Calculations on InAlO3 (R32) (ε_[0001] = +0.75%, uniaxial) with DFT-r2SCAN yield a mean atomic volume of 11 A^3/atom.

Calculations on Hf5TaC4 (P3m1) (in the Ti5TaC4 lattice) with DFT-PBE yield a mean distance to the closest neighbouring atom of 2.145 Å and an average distance from the Hf site to the atoms in its nearest-neighbour shell of 2.187 Å.

Calculations on AuLi2AsTe4 (P-42m) with DFT-HSE06 yield a calculated band gap E_g of 0.0 eV.

Calculations on RuCuAl4 (P4/nmm) (+2% biaxial strain in the (001) plane, other dimensions held) with DFT-PBE yield a mean distance to the closest neighbouring atom of 2.552 Å, a minimum distance from Cu to its nearest neighbors of 2.541 Å and a distance from Cu to its farthest first-shell neighbor of 2.591 Å.

Calculations on CoFeF5 (P2_1/c) with PBE+U yield a largest single-site spin moment (m_max) of 4.410 μ_B.

With mBJ, we obtain for HfZrTi2O8 (C222) (-3% uniaxial strain along [010]) (remark: doubtful) a directionally averaged hole effective mass (harmonic mean) of 2.727 m_e.

Calculations on B1 magnesium sulphide ((001) biaxial strain, ε_∥ = +2%, ε_⊥ = 0) with GLLB-SC yield a conduction-band effective mass of 0.40 m_e.

With r2SCAN+rVV10, we obtain for CoAg3Cu2Sn6 (P-3m1) (ε_[11-20] = +1%, uniaxial) a D(E) averaged from about 0.4 eV below to about 0.4 eV above E_F of 0.423 states/eV per atom.

Calculations on ordered Ge0.2Si0.8C (I-4) (in the SnSi4C5 lattice) with MS2 yield a calculated direct band gap of 2.375 eV.

With HSE06@PBE, we obtain for cubic ZrO2 (Fm-3m) (at 2.5 GPa) a calculated direct band gap of 5.647 eV. When ZrO2 (monoclinic, P21/c) at ambient pressure is measured, the smallest direct gap is 5.3 eV (electron energy loss spectroscopy).

With DFT-PBE, we obtain for caesium hydrogen sulfate (P2_1/c) (remark: doubtful: it includes the strain energy of another functional's geometry) an E_form of -1.5 eV atom⁻¹. Measurements on CsHSO4 (P21/c) find a formation enthalpy of -1145 kJ/mol (298 K).

Calculations on Cs2MnNiI6 (P-3m1) (-2.4% uniaxial strain along [1-100]) with DFT-PBE (remark: doubtful) yield a directionally averaged hole effective mass (harmonic mean) of 2.023 m_e.